First-principles data

LDA run on HfNbO4 (space group P-4m2, #115) finished: DOS within ~0.2 eV of EF = 0.651 states/eV per atom
r²SCAN run on MoReS4 (space group P-6m2), on the lattice of MoReSe4 finished: DOS within ~0.2 eV of EF = 0.409 states/eV per atom
LAK run on GeMgMn (space group P4/nmm, #129), -2.25% uniaxial deformation along [001], cell otherwise fixed finished: DOS within ~0.2 eV of EF = 0.410 states/eV per atom, spin polarisation of the electronic states near the Fermi level = 2.56 %, highest spin moment of any atom = 3.367 μ_B; vs experimental value: unstrained GeMgMn (P4/nmm): ordered moment 3.3 μB (for Mn, give or take 0.1, if the moments lie in the basal plane, at 2 K, by neutron diffraction)
GGA-PBEsol run on CoAg (space group P-6m2), -2.4% uniaxial strain along [11-20] finished: DOS within ~0.2 eV of EF = 1.141 states/eV per atom, average electron speed at the Fermi level = 2.942 10⁵ m/s, spin polarisation of the electronic states near the Fermi level = -73.75 %, highest spin moment of any atom = 1.755 μ_B
r²SCAN+rVV10 run on Mo2ReS3Se3, sheet (remark: doubtful: the average over energy may be far from the value at the Fermi level itself, and can even change the other way) finished: DOS within ~0.2 eV of EF = 0.474 states/eV per atom
PBE+U run on WTiO4 (space group P-6m2) (remark: doubtful) finished: DOS within ~0.2 eV of EF = 0.134 states/eV per atom
GGA-PBEsol run on AuAg3 (space group R-3m) finished: DOS within ~0.2 eV of EF = 0.255 states/eV per atom, average electron speed at the Fermi level = 13.28 10⁵ m/s
r²SCAN run on Ag3CuNi2Sn2 (space group Pm, #6), under uniaxial strain of +2% in the [001] direction (remark: doubtful: the average over energy may be far from the value at the Fermi level itself, and can even change the other way) finished: DOS within ~0.2 eV of EF = 0.423 states/eV per atom
SCAN run on MoN2Nb (space group P4/mmm, #123) finished: DOS within ~0.2 eV of EF = 0.587 states/eV per atom, average electron speed at the Fermi level = 5.732 10⁵ m/s
GGA-PBE run on B20 nickel monosilicide (space group P213, #198), +3.6% uniaxial deformation along [111], cell otherwise fixed finished: DOS within ~0.2 eV of EF = 0.368 states/eV per atom
GGA-PBEsol run on HfN4NbTi2 (space group P4mm, #99) finished: DOS within ~0.2 eV of EF = 0.396 states/eV per atom
r²SCAN run on PtPb4 (space group Ccce) finished: DOS within ~0.2 eV of EF = 0.441 states/eV per atom
GGA-PBEsol run on Si4TaTiZr2 (space group Pm, #6), under uniaxial strain of +3% in the [100] direction finished: DOS within ~0.2 eV of EF = 0.419 states/eV per atom, E_strain = 11.85 meV/atom, applied uniaxial stress (σ > 0 for tension) = 7.668 GPa
GGA-PBEsol run on Hf3CrN4 (space group Pm-3m) finished: DOS within ~0.2 eV of EF = 0.328 states/eV per atom, spin polarisation of the electronic states near the Fermi level = 6.92 %, highest spin moment of any atom = 2.726 μ_B
GGA-PBEsol run on BiSeTeY (space group R3m, #160) finished: DOS within ~0.2 eV of EF = 0.527 states/eV per atom, average electron speed at the Fermi level = 4.535 10⁵ m/s
revPBE run on Hf2N5Ta3 (space group R-3m, #166) (remark: doubtful) finished: DOS within ~0.2 eV of EF = 0.363 states/eV per atom